Computed values

## Ni5Pt2 in C2/m
r²SCAN results
elastic shear modulus: 90.0 GPa
elastic modulus: 238 GPa
Poisson ratio (ν): 0.32
density: 13.4 g/cc
bulk modulus (K): 224 GPa
universal anisotropy: 0.57

## C₂₈H₄₆Pb in P1̄
r2SCAN+rVV10 results
E_hull: 84 meV per atom
cohesive energy: 4.47 eV/atom
density: 1.56 g/cc
ΔE_f with SOC: -0.111 eV/atom

## TiTaP in Pnma
r²SCAN results
density of states at the Fermi level with spin-orbit coupling: 0.44 per eV per atom
cohesive energy E_c including the spin-orbit interaction: 6.19 eV/atom

## Ag₂PS₅ in Cm
r2SCAN+rVV10 results
closest P–S contact distance: 2.00 Å
shortest S–S bond length: 2.01 Å
closest Ag–S contact distance: 2.51 Å

## Co₅Ga₃ in Cmmm
r²SCAN results
net magnetization: 0.76 T
spin polarisation P(E_F): 43 %

## YZr₂Ga₆ in P6/mmm
r²SCAN results
lightness (L*): 76
a*: 1
b* coordinate in CIELAB colour space: 4
C* (CIELAB color): 4

## Ba2(O2)F2 in C2/m
r²SCAN results
remark: elastically unstable
single-crystal elastic constant C44: 20.0 GPa
single-crystal elastic constant C55: 25.2 GPa
single-crystal elastic constant C66: 10.0 GPa
single-crystal elastic constant C15: 5.7 GPa
single-crystal elastic constant C25: -2.8 GPa
single-crystal elastic constant C35: 5.6 GPa

## Ce₂MgNi₂ in P4/mbm
r²SCAN results
net magnetic moment μ: 0.2 μB/atom

## CmAt₃ in R3̄
r2SCAN+rVV10 results
formation enthalpy: -1.2 eV/atom

## Rb₂Y₂PuS₆ in C2/m
r2SCAN+rVV10 results
formation enthalpy: -2.1 eV/atom

## C₁₂H₁₈N₄O₆U in P1̄
r2SCAN+rVV10 shifted to the HSE06 gap results
refractive index at 589 nm in a direction 15° from the b axis: 1.61
refractive index for 589 nm light polarised at an angle of 40° to the a-axis: 1.73
589 nm refractive index for polarization 51° off the c-axis: 1.77

## Cs2Cu2USe4 in C2/m
r2SCAN+rVV10 results
valence-band separation E_v1 − E_v2 within the VBM spin channel: 0.31 eV

## C₈H₂₀S₂Si₂ in P1̄
r2SCAN+rVV10 results
E_hull: 124 meV per atom
cohesive energy: 4.05 eV/atom
density: 1.24 g/cc

## Cs₃TlMn₂Cl₉ in P3̄m1
r2SCAN+U+rVV10 results
g(E_F): 0.11 per eV per atom

## TiNb₂Rh₉ in P4/mmm
r²SCAN results
magnitude of e²qQ/h at the Nb site: 1.03 MHz
highest pure quadrupole resonance frequency of niobium: 0.172 MHz

## Tl(HF)₂(AsF₆)F₂ in P2₁/c
r2SCAN+rVV10 results
average volume per atom: 12 Å³ per atom
observed: volume 12.52 Å³/atom (200 K, diffraction)

## Li₄PmTm₃Te₈ in R3̄m
r2SCAN+rVV10 results
closest Li–Te contact distance: 2.97 Å
closest Tm–Te contact distance: 3.04 Å
closest Pm–Te contact distance: 3.11 Å

## Sc₂Ni₂Zn in P4/mbm
r²SCAN results
maximum ρλ over the transport axes: 12.0 ×10⁻¹⁶ Ω m²

## KScSe₂ in R3̄m
r2SCAN+rVV10 shifted to the HSE06 gap results
refractive index extrapolated to infinite wavelength: 2.39
optical dielectric constant: 5.69
n(589 nm): 2.57
birefringence in the long-wavelength limit: 0.176
double refraction for 589 nm light: 0.264
direct-transition absorption onset at α = 1 × 10⁴ cm⁻¹: 3.10 eV

## barium hydroxybromide in P6₃mc
r²SCAN results
m*_DOS (electrons): 0.39 m₀
N_C (300 K): 6e+18 per cm³
CB1–CB2 separation: 0.56 eV
hole effective mass: 5.8 m₀
effective hole mass for density of states calculations: 21 m₀
valence-band effective DOS at 300 K: 2.3e+21 per cm³

## Ca₃Y₂Mg₄ in P3̄m1
r²SCAN results
single-crystal elastic constant C11: 64.8 GPa
single-crystal elastic constant C12: 17.4 GPa
single-crystal elastic constant C13: 13.2 GPa
single-crystal elastic constant C33: 67.8 GPa
single-crystal elastic constant C44: 16.5 GPa
single-crystal elastic constant C14: -11.4 GPa

## CaYPd₅P₂ in P4/mmm
r²SCAN results
lightness (L*): 81
a*: -1
b* coordinate in CIELAB colour space: 7
C* (CIELAB color): 7

## Pd₂GeSi in P2₁/m
r²SCAN results
average Bader volume of Pd: 17.0 Å³
average Bader volume of Ge: 15.2 Å³
average Bader volume of Si: 12.7 Å³

## Pd₂GeO₆ in C2/m
r2SCAN+rVV10 results
single-crystal elastic constant C11: 136 GPa
single-crystal elastic constant C12: 68.9 GPa
single-crystal elastic constant C13: 107 GPa
single-crystal elastic constant C22: 344 GPa
single-crystal elastic constant C23: 60.3 GPa
single-crystal elastic constant C33: 149 GPa

## Zn₄MnSe₅ in Cm
r²SCAN results
bulk-to-shear modulus ratio: 2.40
v_l: 4.37 km/s
S-wave velocity V_S: 2.26 km/s
average sound velocity: 2.53 km/s
θ_Debye: 264 K
κ_min: 0.61 W/(m K)

## Ba6IrPd2 in Pnnm
r²SCAN results
net magnetization: 0.013 T
spin polarisation P(E_F): -25 %

## K2UBr5 in Pnma
r2SCAN+U results
E_hull: 0.0 meV per atom
density: 4.51 g/cc

## SrPtZn₂ in R3m
r²SCAN results
spectral width of the hyperbolic regime: 0.00 eV
avg. Im ε_inter for λ from 800 to 2500 nm: 33

## TiNb2Sn in P42/mmc
r²SCAN results
Im ε_inter at ħω = 3 eV: 18
Im ε_inter at ħω = 5 eV: 8.5

## RbNa₂Cu₃P₂ in R3̄m
r²SCAN results
closest Cu–P contact distance: 2.24 Å
closest Na–P contact distance: 3.07 Å
closest Rb–Na contact distance: 3.45 Å

## NbV₂Al₂ in C2/m
r²SCAN results
electric field gradient V_zz at Nb: 9.37 ×10²¹ V/m²
EFG asymmetry (Nb): 0.08
magnitude of e²qQ/h at the Nb site: 72.5 MHz
highest pure quadrupole resonance frequency of niobium: 12.1 MHz
electric field gradient V_zz at V: 1.00 ×10²¹ V/m²
EFG asymmetry (V): 0.54

## PdPt₄S₈ in R3̄m
r²SCAN results
Im ε_inter at ħω = 3 eV: 13
Im ε_inter at ħω = 5 eV: 4.4